| compound | space group | system | experiment | functional | result |
|---|---|---|---|---|---|
| AuAlS2 | P4/mmm, tetragonal | biaxially strained by -1% in the (010) plane | - | rev-vdW-DF2 | volume 17 Å³ per atom |
| SnTiMoTe6 | Cm, monoclinic | - | - | rev-vdW-DF2 | mean distance from the Te site to its 3 nearest neighbours 2.840 Å |
| TlGaSeTe | P-6m2, hexagonal | under uniaxial strain of -2.25% in the [1-100] direction | - | PBE+D3(BJ) | mean transverse strain 0.911 % |
| tin(IV) oxide | P3_221, trigonal | - | - | DFT-r2SCAN | elastic constant C11 16.58 GPa; elastic constant C12 13.38 GPa; elastic constant C13 8.02 GPa; elastic constant C33 45.98 GPa; elastic constant C44 2.00 GPa |
| Mg2SnSiO6 | Cm, monoclinic | - | - | DFT-r2SCAN | formation energy -2.6 eV per atom |
| SrMg3 | P63/mmc | - | - | DFT-PBE | density of states within about 0.2 eV of the Fermi level 0.728 states/eV per atom |
| Ni3Zn3GaBi | Amm2, orthorhombic | - | - | DFT-PBEsol | density of states within about 0.2 eV of the Fermi level 0.475 states/eV per atom |
| beryllium monoxide | P4_2/mnm, tetragonal | biaxially strained by +2% in the (001) plane | unstrained BeO (P42/mnm): volume 6.97 Å³/atom (diffraction) | PET-OMat-S (machine-learned potential) | volume 8 Å³ per atom |